## Na2YScTe4 in P2/m
hybrid DFT (HSE06) results
volume: 30.3 Å^3/atom

## CdMg7S6Se2 in P3m1, #156, biaxially strained by +2% in the (0001) plane
DFT (r2SCAN) results
volume: 24.4 Å^3/atom

## bismuth telluride in C2/m, #12
PBEsol+D3(BJ) results
volume: 32.3 Å^3/atom
observed: Bi2Te3 (R-3m): volume 33.87 Å³/atom (diffraction)

## palmierite-type Ba3Nb2O8
hybrid DFT (HSE06) results
volume: 17.5 Å^3/atom
observed: volume 17.29 Å³/atom (diffraction)

## RbAgHgSe2 in I-4m2, #119
DFT (r2SCAN) results
volume: 27.8 Å^3/atom

## TcAuF6 in R-3, #148
DFT (r2SCAN) results
remark: doubtful: two programs disagree under PBEsol
volume: 14.2 Å^3/atom

## lithium hexafluorohafnate in P312, #149
DFT (r2SCAN) results
volume: 11.3 Å^3/atom
observed: Li2HfF6 (P-31m): volume 11.06 Å³/atom (293 K, diffraction)

## NbMoIr6 in P-6m2, #187
DFT (r2SCAN) results
volume: 14.7 Å^3/atom

## normal spinel magnesium aluminate, biaxially strained by -1% in the (110) plane
DFT (r2SCAN) results
volume: 9.3 Å^3/atom
observed: unstrained MgAl2O4 (Fd-3m): volume 9.42 Å³/atom (diffraction)

## lanthanum ferrite in R-3c, #167
DFT (r2SCAN) results
remark: doubtful
volume: 12.2 Å^3/atom
observed: LaFeO3 (Pnma): volume 12.14 Å³/atom (275 K, diffraction)

## Co2PtNiSi2 in P-4m2, #115
PET-OMat-S (machine-learned potential) results
volume: 13.2 Å^3/atom

## ZnHgSeTe in P3m1
DFT (r2SCAN) results
volume: 29.0 Å^3/atom

## L12 titanium trialuminide, biaxially strained by -1.5% in the (001) plane
DFT (r2SCAN) results
volume: 15.1 Å^3/atom

## CaRhCl6 in R-3
PET-MAD-S 1.6 (machine-learned potential) results
volume: 23.9 Å^3/atom

## BaSrSbBr in R3m
DFT (r2SCAN) results
volume: 39.9 Å^3/atom

## Cd4MgPbSe4Te2 in Pmm2, at 3 GPa
DFT-PBEsol results
volume: 29.6 Å^3/atom